| Formula | Space group | expt. | Theory | Volume [Å³ per atom] |
|---|---|---|---|---|
| Mn3WO6 | R3 | Mn3WO6 (R-3): volume 11.96 Å³/atom (diffraction) | r²SCAN+U | 11.5 |
| Ho2Pd2Pb | P4/mbm | volume 21.76 Å³/atom (diffraction) | r²SCAN | 21.9 |
| Zn3BeSe4 | P-43m | - | r²SCAN+rVV10 | 21.0 |
| CaMg8Zn3Te12 | P1 | - | r²SCAN+rVV10 | 32.8 |
| Nb4InC2 | Cmcm | - | r²SCAN | 14.9 |
| Ca2PdAg | P4/mmm | - | r²SCAN | 23.3 |
| Gd5Y3O12 | C2/c | - | r²SCAN | 15.4 |
| HoCuAl | P-62m | - | r²SCAN | 18.6 |